[r2SCAN] Ca3SiN (#221): density of states within about 0.2 eV of the Fermi level = 0.729 states/eV per atom
[PBEsol] PbFCl-type BaFCl: bulk modulus = 48 GPa [lab value: bulk modulus = 44 GPa (single crystal, 298 K, ultrasonic pulse echo and Brillouin scattering)]